SrMgAu2Al2 (space group P-3m1, #164) | GGA-PBEsol (remark: without LO-TO splitting) | maximum zone-center phonon frequency (no LO-TO splitting) 305 cm-1
LaIr2Ga2 (space group I4/mmm) | r2SCAN+SOC | mean atomic volume 18.8 Å³ per atom
RbK3Na4S4 (space group I4mm) | GGA-PBEsol | K0 25 GPa
A15 Mo3Al (space group Pm-3n, #223) | GGA-PBEsol | λe-ph 0.291 | electronic mean free path at T = 300 K 7.971 nm
CaNi2P2 (space group Fmmm, #69), on the lattice of SmNi2P2 | HSEsol | calculated energy band gap 0.00 eV
Pb2Ge3C (space group Cm, #8), at 6 GPa | rMS-RPBEl | calculated energy band gap 0.00 eV
Sr2Cu (space group I4/mmm, #139) | GGA-PBEsol | C44 11.69 GPa | polarization-averaged intraband plasma energy 4.050 eV | ωp (basal plane) 3.935 eV | intraband plasma frequency ωp (E ∥ c) 4.270 eV | orientationally averaged ρλ figure of merit 14.96 10⁻¹⁶ Ω m² | ρ0λ within the basal plane 14.89 10⁻¹⁶ Ω m²
InGaTe2 (space group P4/mmm, #123), at 6 GPa | AM05 (remark: doubtful) | mean carrier speed at the Fermi energy 8.411 10⁵ m/s
Cs3KRb2Au3Br3 (space group Cm, #8), on the lattice of Cs3KRb2Au3Cl3 | HSE | calculated smallest valence-to-conduction band gap at the same k-point 3.418 eV
W2MoS5Te (space group P3m1) | r2SCAN+D3(BJ) | calculated smallest valence-to-conduction band gap at the same k-point 1.018 eV
Be2HgZn3O6 (space group P3m1, #156) | CAM-B3LYP | calculated smallest valence-to-conduction band gap at the same k-point 4.060 eV
Ag2CdGeSeS3 (space group Cm, #8) | r²SCAN | mean atomic volume 23.8 Å³ per atom
rubidium hydride (RbH) (space group R3m, #160) | DFT-LDA | calculated energy band gap 2.56 eV; vs experiment: RbH (Fm-3m): optical gap 4.91 eV (at an unstated temperature, by optical transmission)
ScAl2N3 (space group P3m1), at 4 GPa | r²SCAN | calculated energy band gap 3.38 eV
WTiSiGe3 (space group Amm2, #38) | PET-OMat-S (machine-learned potential) | ΔHf -0.16 eV atom⁻¹
HfTa3Pd2Sb6 (space group Fmm2) | r2SCAN+SOC | mean atomic volume 20.8 Å³ per atom